Computed values

Compound	Space group	Case	experiment	Theory	Remark	Result
BaCaO₆Pt₂	Amm2	-	-	DFT-r2SCAN	-	static εr 14
Ba₃CaF₆Sr₂	C2/m	-	-	AM05	-	theoretical electronic band gap 0.0 eV
BaCaSbBr	R-3m	-	-	DFT (LDA)	doubtful	mh* (harmonic average over directions) 1.537 m_0
Lu₂O₂Sb	I4/mmm	-	-	MACE-MPA-0 (machine-learned potential)	-	bulk modulus K 95 GPa
AlPt₆Ti	P4/mmm	-	-	DFT-r2SCAN	-	ρ 17.37 g/cm³; average distance from each atom to its closest neighbor 2.753 Å; unit-cell parameter a 3.907 Å; length of lattice vector c 7.799 Å; average distance from the Al site to its 12 nearest neighbors 2.768 Å
Br₂ILa	Cmcm	-	-	DFT-HSE06	doubtful: it relaxed to a cell whose proportions differ from the given one's by over 8%	theoretical electronic band gap 3.5 eV
HfTaF6	Fm-3m	-	-	MACE-MPA-0 (machine-learned potential)	without LO-TO splitting	highest Γ-point phonon frequency 446 cm^-1
NaNbTe₂	P-6m2	-	-	DFT-r2SCAN	-	unit-cell parameter a 3.802 Å; length of lattice vector c 8.212 Å; ρ 5.993 g/cm³; average distance from each atom to its closest neighbor 2.916 Å
KLiO₄Se	F-43m	-	-	DFT-HSE06	-	ρ 2.407 g/cm³; average distance from each atom to its closest neighbor 1.909 Å; unit-cell parameter a 8.049 Å; average distance from the K site to its 16 nearest neighbors 3.390 Å
In3GaP3As	Amm2	-	-	DFT-PBEsol	-	formation energy from the elements -0.2 eV/atom
S₂SeTeZr₂	P3m1	under biaxial strain of +1% in the (0001) plane	-	rVV10	without LO-TO splitting	highest Γ-point phonon frequency 296 cm^-1
LiN₉Na₂	C2/m	-	-	r²SCAN+D3(BJ)	-	mh* (harmonic average over directions) 2.165 m_0; largest normal-mode wavenumber at the simulation cell's Brillouin-zone center 2205 cm^-1; LiN₃–NaN₃ mixing energy (C2/m endmembers as reference) 8.025 meV/atom
V2CuRuNi2Ga2	C222	-	-	HISS	doubtful: it relaxed to a cell whose proportions differ from the given one's by over 8%	DOS near EF (about ±0.2 eV) 0.386 states/eV per atom
Pt₂SiSnZr₂	R3m	with the lattice vectors of Zr₂Pt₂GeSi	-	HLE17	-	theoretical electronic band gap 0.9 eV
AuCo₇	Fm-3m	-	-	EAM (force field)	-	volume per atom 12 A^3/atom
nickel diphosphide (NiP₂)	Pnnm	-	NiP2 (monoclinic, C2/c): band gap = 0.5 eV (polycrystal, thermal gap, extrapolated to 0 K, resistivity versus temperature)	TM	-	theoretical electronic band gap 0.0 eV
HfMo₄Ta	Cmmm	-	-	DFT-PBEsol	without LO-TO splitting	highest Γ-point phonon frequency 272 cm^-1
GeHInSr	P3m1	-	-	MACE-MPA-0 (machine-learned potential)	without LO-TO splitting	highest Γ-point phonon frequency 993 cm^-1
MoSi₂Ti₃	Fmm2	-1% [010] uniaxial strain	-	DFT-HSE06	without LO-TO splitting	highest Γ-point phonon frequency 469 cm^-1
SSe₃SiSn	P3m1	-	-	BEEF-vdW	-	volume per atom 26 A^3/atom
CaZrO3	R-3c	-	CaZrO3 (Pm-3m): volume = 12.99 Å³/atom (diffraction)	DFT (LDA)	-	volume per atom 13 A^3/atom
Ge₂O₈SiSn	Imm2	-	-	HSEsol	-	theoretical electronic band gap 3.8 eV
BeCd₃S₄	P-43m	under biaxial strain of +1% in the (001) plane	-	DFT-r2SCAN	-	strain energy per atom 0.958 meV/atom; average in-plane normal stress (+ tensile, − compressive) 0.686 GPa
ZnAlSbTe	R3m	-	-	DFT-PBEsol	doubtful	mean clamped-ion dielectric constant 10.56; static refractive index n(0) averaged over directions 3.249
Au₃Bi₂Ge	I4/mmm	-	-	DFT-r2SCAN	-	ρ 12.71 g/cm³; average distance from each atom to its closest neighbor 2.739 Å; unit-cell parameter a 4.074 Å; length of lattice vector c 17.03 Å; average distance from the Ge site to its 6 nearest neighbors 2.781 Å
C₂O₆SrZn	R-3	-	-	DFT-HSE06	-	formation energy from the elements -1.9 eV/atom
CdOTe₂Zn₂	Imm2	-	-	DFT-PBEsol	-	volume per atom 23 A^3/atom
CaIO₆Tl	P312	-	-	DFT (LDA)	-	formation energy from the elements -1.1 eV/atom
Al₂As₃BiGa₂	R3m	-	-	DFT-r2SCAN	doubtful	c-axis phonon thermal conductivity κph at T = 300 K 6.914 W/(m K)
LaFeNiSi2	I-4m2	-	-	MACE-MPA-0 (machine-learned potential)	-	isotropic shear modulus μ (Hill approximation) 69.92 GPa; modulus of elasticity (Hill average) 172.0 GPa; C11 213.0 GPa; C12 43.71 GPa; C13 72.43 GPa; C33 156.3 GPa
Cu₂P₄SiSn	I-4	-	-	WC	doubtful: it includes the strain energy of another functional's geometry	formation energy from the elements -0.1 eV/atom
Ga2PN	P4/mmm	-	-	GAM	-	DOS near EF (about ±0.4 eV) 0.424 states/eV per atom